First-principles data

| Crystal | Symmetry | System | Method | Remark | Result | observed |
|---|---|---|---|---|---|---|
| cinnabar-type CdTe | P3_121 | - | DFT-r2SCAN | - | calculated band gap 0.60 eV | CdTe (β, F-43m): band gap = 1.44 eV (300 K) |
| SrPbSb2O4Cl2 | Amm2 | - | DFT-PBEsol | without LO-TO splitting | highest phonon wavenumber at q = 0 (without LO–TO splitting) 573 1/cm | - |
| TiMo2B4 | Immm | - | LAK | - | electronic DOS in a window of about ±0.2 eV centered on the Fermi energy 0.354 states/eV per atom | - |
| SnSi3Ge6 | Cm | +2.25% shear strain between [010] and [100] | DFT-PBEsol | - | elastic strain energy 1.376 meV/atom; shearing stress 0.855 GPa | - |
| Pt6GaSb | Fm-3m | - | PET-OMat-S (machine-learned potential) | - | Hill-averaged shear modulus GH 43.91 GPa; E_VRH 122.5 GPa; C11 238.3 GPa; C12 173.8 GPa; C44 53.97 GPa; ν_VRH 0.395 | - |
| ScCuS2 | P-42_1m | - | r²SCAN+D3(BJ) | doubtful | mean clamped-ion dielectric constant 9.756; mean long-wavelength refractive index 3.123 | - |
| α-Li2O | - | +6.75% shear strain between [001] and [110] | r²SCAN+D3(BJ) | without LO-TO splitting | highest phonon wavenumber at q = 0 (without LO–TO splitting) 576 1/cm | unstrained Li2O (antifluorite, Fm-3m): highest zone-centre phonon = 520 cm⁻¹ (powder, Raman spectroscopy) |
| BaPt2As | I-42d | at 1.5 GPa | DFT-r2SCAN | - | calculated band gap 0.00 eV | - |